r²SCAN+U run on Fe5Li9F20 (C2) finished: atomic volume = 11 Å³ per atom
r2SCAN run on Ca2SiB7 (Pnma) finished: atomic volume = 12 Å³ per atom
PBE run on Gd2RhPd3Sn2 (Pn-3m) finished: atomic volume = 20 Å³ per atom
PBE run on ZnKAs (P4/nmm) finished: atomic volume = 25 Å³ per atom; vs lab value: ZnKAs (P63/mmc): volume 26.43 Å³/atom (diffraction)
HSEsol run on Pt2RbSe3 (R-3m) finished: atomic volume = 26 Å³ per atom
r²SCAN+D4 run on S3O5F6 (P1) finished: atomic volume = 14 Å³ per atom
r²SCAN+rVV10 run on cubic cesium tin(IV) bromide finished: atomic volume = 35 Å³ per atom
r²SCAN+rVV10 run on Fe2Mn5S8 (P-42m) finished: atomic volume = 21 Å³ per atom
HSE06 run on Al2MgSe4 (P3m1) finished: atomic volume = 24 Å³ per atom
r2SCAN run on GaWIr2 (Pmmn), nonmagnetic calculation finished: atomic volume = 15 Å³ per atom
r2SCAN run on In4Co2Lu3 (P-6) finished: atomic volume = 21 Å³ per atom
r2SCAN run on Ac2Mn3O9 (P-3m1) finished: atomic volume = 12 Å³ per atom